First-principles data

With DFT (PBEsol), we obtain for PtPdSi (Amm2) (-1.5% uniaxial strain along [100]) a V/N of 14 A^3/atom. Calculations on NaClF (I4/mmm) (-0.8% biaxial strain in the (110) plane) with PET-MAD-S 1.6 (machine-learned potential) yield a V/N of 17 A^3/atom. Calculations on Zr6RuSi2 (P-62m) with SevenNet-l3i5 (machine-learned potential) yield a V/N of 20 A^3/atom. Calculations on monoclinic K2NaAg3C6 (C2/m, no. 12) with r2SCAN meta-GGA yield a V/N of 22 A^3/atom. With PET-OMat-S (machine-learned potential), we obtain for Ag2CdSnSe2Te2 (C2) a V/N of 32 A^3/atom. Calculations on trigonal Ti3Ru4Ni2Al3 (P-3m1, no. 164) with DFT (PBEsol) yield a V/N of 13 A^3/atom. With PET-OMat-S (machine-learned potential), we obtain for tetragonal Nb4Cr (I4/m, no. 87) a V/N of 17 A^3/atom. Calculations on Mo6AlSi (P4/mmm) with PET-OMat-S (machine-learned potential) yield a V/N of 15 A^3/atom. With WC, we obtain for Cu3P (Pm-3m) a V/N of 20 A^3/atom. In the lab, Cu3P (P63cm) shows a volume of 12.61 Å³/atom (diffraction). Calculations on hexagonal ZrNi2Ge (P63/mmc, no. 194) with r2SCAN meta-GGA yield a V/N of 14 A^3/atom. With DFT (PBEsol), we obtain for orthorhombic B7N3P3As (Imm2, no. 44) (under 4 GPa) a V/N of 9 A^3/atom. With DFT (PBEsol), we obtain for tetragonal Re2AlGaSi2 (P4mm, no. 99) a V/N of 13 A^3/atom. With PET-MAD-S 1.6 (machine-learned potential), we obtain for monoclinic Al5P3As2 (C2, no. 5) a V/N of 21 A^3/atom. With GAM, we obtain for orthorhombic TiSe (Pnma, no. 62) (biaxially strained by -2.4% in the (001) plane) a V/N of 17 A^3/atom. Measurements on unstrained TiSe (Pnma) find a volume of 17.56 Å³/atom (diffraction). Calculations on tetragonal Al5MoRh4 (P4/mmm, no. 123) with PET-OMat-S (machine-learned potential) yield a V/N of 14 A^3/atom. With r2SCAN meta-GGA, we obtain for cubic Y3Tl (Pm-3m, no. 221) (biaxially strained by -0.75% in the (111) plane) a V/N of 28 A^3/atom. With DFT (PBEsol), we obtain for triclinic Al3GaP4S12Se4 (P1, no. 1) a V/N of 23 A^3/atom. Calculations on GaB3NP3 (Pm) with MACE-MPA-0 (machine-learned potential) yield a V/N of 12 A^3/atom. With DFT (PBEsol), we obtain for MgSnZnSe3 (P3m1) a V/N of 22 A^3/atom. With MACE-MPA-0 (machine-learned potential), we obtain for tetragonal Fe5Pt4Ni4 (I4/m, no. 87) (under 4 GPa) a V/N of 13 A^3/atom. Calculations on tetragonal Sc3AuIn2 (P4/mmm, no. 123) with TPSS yield a V/N of 21 A^3/atom. Calculations on monoclinic Hf2VSe4Te2 (C2/m, no. 12) with r²SCAN+D3(BJ) yield a V/N of 25 A^3/atom. With DFT (PBEsol), we obtain for tetragonal La2Ni2In (P4/mbm, no. 127) (biaxially strained by +1.2% in the (100) plane) a V/N of 22 A^3/atom. With r²SCAN+rVV10, we obtain for orthorhombic Ge2SSe (Pmn21, no. 31) a V/N of 22 A^3/atom. With DFT (PBEsol), we obtain for MgCd (P4/mmm) a V/N of 21 A^3/atom. When MgCd (Pmma) is measured, the volume is 21.31 Å³/atom (diffraction). Calculations on trigonal VMo5N3 (P3m1, no. 156) with HSE06 hybrid DFT yield a V/N of 11 A^3/atom. Calculations on orthorhombic LaCe2Fe3Ge9 (Fmm2, no. 42) (biaxially strained by +1.5% in the (001) plane) with r2SCAN meta-GGA yield a V/N of 19 A^3/atom. With DFT (PBEsol), we obtain for cubic Mn3Si (Pm-3n, no. 223) (under 8 GPa) a V/N of 10 A^3/atom. Measurements on Mn3Si (Fm-3m) at ambient pressure find a volume of 11.67 Å³/atom (diffraction). With MACE-MPA-0+D3(BJ) (machine-learned potential), we obtain for rhombohedral InF3 (R-3c, no. 167) (biaxially strained by -1% in the (0001) plane) a V/N of 15 A^3/atom. When unstrained InF3 (R-3c) is measured, the volume is 15.19 Å³/atom (diffraction). With PET-OMat-S (machine-learned potential), we obtain for Sr4IrAg3 (R-3m) a V/N of 28 A^3/atom. Calculations on Ca3CuN2O (P4/mmm) (+2% uniaxial strain along [001]) with HSE12s yield a V/N of 15 A^3/atom. Calculations on hexagonal LaGa2 (P6/mmm, no. 191) (+2% strain applied along the [1-100] axis) with MS2 yield a V/N of 24 A^3/atom. Measurements on unstrained LaGa2 (P6/mmm) find a volume of 23.71 Å³/atom (diffraction).